Computed values

* ordered Ta$_{0.5}$Nb$_{0.5}$P$_{2}$ (Cm), uniaxial strain ∥ [100]: +2.4%: AM05 V/N 16 A^3/atom
* delta-WN (P-6m2): CHGNet 0.3.0 (machine-learned potential) V/N 10 A^3/atom [experiment: volume 10.23 Å³/atom (diffraction)]
* Mg2Cd3O5 (Imm2): MACE-MPA-0 (machine-learned potential) V/N 15 A^3/atom
* CoNi$_{2}$Ge$_{6}$ (I4/mmm): GGA-PBE V/N 16 A^3/atom
* CuHgSBr (Pmma): GGA-PBE V/N 25 A^3/atom [experiment: volume 23.77 Å³/atom (diffraction)]
* 2H-GaP, uniaxial strain ∥ [11$\bar{2}$0]: +1.2%: GFN1-xTB (tight binding) V/N 23 A^3/atom [experiment: unstrained GaP (F-43m): volume 20.24 Å³/atom (diffraction)]
* MgCdZnO$_{3}$ (Cm), at 8 GPa: GGA-PBEsol V/N 12 A^3/atom
* MnS (P6$_{3}$mc), at 2 GPa: GGA-PBEsol (remark: doubtful) V/N 13 A^3/atom [experiment: MnS (F-43m) at ambient pressure: volume 21.95 Å³/atom (diffraction)]
* SnF$_{4}$ (I4/mmm), -0.8% biaxial strain parallel to (001): r2SCAN+D3(BJ) V/N 13 A^3/atom [experiment: unstrained SnF4 (I4/mmm): volume 13.01 Å³/atom (diffraction)]
* Fe$_{2}$MoO$_{6}$ (P4$_{2}$/mnm): PBE+U V/N 11 A^3/atom
* BSbO$_{4}$ (I$\bar{4}$): WC V/N 13 A^3/atom
* GeTeO$_{4}$ (Cmmm), at 5 GPa: PET-MAD-S 1.6 (machine-learned potential) V/N 12 A^3/atom
* TiO2-II (Pbcn), +2% biaxial strain in the (100) plane: PET-MAD-S 1.6 (machine-learned potential) V/N 10 A^3/atom [experiment: unstrained TiO2 (P42/mnm): volume 10.39 Å³/atom (diffraction)]
* Al$_{4}$P$_{2}$AsSb (P$\bar{4}$2m), uniaxial strain ∥ [110]: -2.4%: GFN1-xTB (tight binding) V/N 22 A^3/atom
* CaMgTe$_{2}$ (P3m1), +1.2% biaxial strain parallel to (0001): PET-MAD-S 1.6 (machine-learned potential) V/N 39 A^3/atom
* SrSc$_{2}$ZrO$_{6}$ (P4/mmm): rigid-ion Morse (force field) V/N 13 A^3/atom